Within DFT-PBEsol, Cr5Te4 in I4/m is found to have a net magnetic moment μ of 0.0 μB per atom.

Fe15 Pd1 in #221 was studied in DFT-PBEsol, where its mean density of states in a window of roughly ±0.4 eV centred on E_F equals 0.951 states/eV per atom, its spin polarization near E_F equals 13.38 % and its largest atomic spin magnetic moment equals 2.401 μ_B.

Within DFT-PBEsol, Pb3 Se3 Sn1 Te1 in #38 (-3% biaxial strain in the (001) plane) is found to have a R(589 nm) of 65.13 %, an index of refraction n for 589 nm light of 5.506, an extinction coefficient κ (λ = 589 nm) of 4.564, an index of refraction n for 193 nm light of 1.316 and an extinction coefficient κ (λ = 193 nm) of 1.572.

Co2FeAl4 in I4mm was studied in MACE-MPA-0 (machine-learned potential) (remark: without LO-TO splitting), where its top zone-centre optical mode equals 317 cm-1.

Hg1 S1 Sn1 in #63 (at 2 GPa) was studied in r2SCAN+rVV10, where its mean density of states in a window of roughly ±0.2 eV centred on E_F equals 0.098 states/eV per atom.

Within DFT-PBEsol, BaBe2ZnB2O6F2 in P-3 (at 2 GPa) is found to have a CBM effective mass of 0.61 m_0.

Within rev-vdW-DF2, SbB2NAs2 in Imm2 is found to have a volume per atom of 15 Å3/atom.

Within DFT (LDA), Fe1 Mn3 Si4 Y2 in #115 is found to have a net magnetic moment μ of 0.6 μB per atom.

Mg1 Se2 Sn1 in #26 was studied in OFR2, where its computed band gap equals 1.9 eV.

UNi5 in F-43m (+1% biaxial strain in the (001) plane) was studied in r2SCAN+SOC, where its volume per atom equals 13 Å3/atom.

Within PET-MAD-S 1.6+D3(BJ) (machine-learned potential), C28H16N2 in C2/c (at 4.5 GPa) is found to have a volume per atom of 8 Å3/atom. In experiments on C28H16N2 (C2/c) at ambient pressure, the volume is 10.38 Å³/atom (190 K, diffraction).

Within TM, S2 Sc5 Se3 Si1 Y1 in #8 is found to have a computed band gap of 0.0 eV.